Simulation summary

According to HSEsol, K3Mo10O30 in C2/m has a formation energy per atom of -2.01 eV atom⁻¹.
According to r2SCAN+D3, CeMoO4Cl in Pc (remark: D3 may have made this false) has a formation energy per atom of -2.75 eV atom⁻¹.
According to r²SCAN, KH3Se2O6 in Pbcn has a formation energy per atom of -1.10 eV atom⁻¹. Measurements on it find a formation enthalpy of -1329.1 kJ/mol (polycrystal, 298.15 K, solution calorimetry).
At the r2SCAN+D3 level, B6O in R-3m shows a formation energy per atom of -0.76 eV atom⁻¹.
At the HSEsol level, monoclinic WO2 shows a formation energy per atom of -1.98 eV atom⁻¹. Experimentally, it has a formation enthalpy of -589.5 kJ/mol (monoclinic, 298 K).
At the PBE0 level, Eu3In2P4 in Pnnm shows a formation energy per atom of -0.97 eV atom⁻¹.
According to HSEsol, β-GaN has a formation energy per atom of -0.66 eV atom⁻¹. Measurements on GaN (P63mc) find a formation enthalpy of -160 kJ/mol (298 K, thermochemical tables).
At the PBE level, CsLiSO4 in Pnma shows a formation energy per atom of -1.89 eV atom⁻¹.
At the vdW-DF-cx level, MoPt2-type VPt2 in Immm shows a formation energy per atom of -0.57 eV atom⁻¹. Experiment gives it a formation enthalpy of -111.6 kJ/mol (direct synthesis calorimetry at 1473 K).
According to revPBE+D3, epsilon-FeSi has a formation energy per atom of -0.73 eV atom⁻¹. In the lab, it shows a formation enthalpy of -80.3 kJ/mol (298 K).
At the optB88-vdW level, SrIn2As2 in P63/mmc shows a formation energy per atom of -0.67 eV atom⁻¹.
At the PBE level, cubic Laves phase CaAl2 shows a formation energy per atom of -0.33 eV atom⁻¹. Experiment gives it a formation enthalpy of -100 kJ/mol.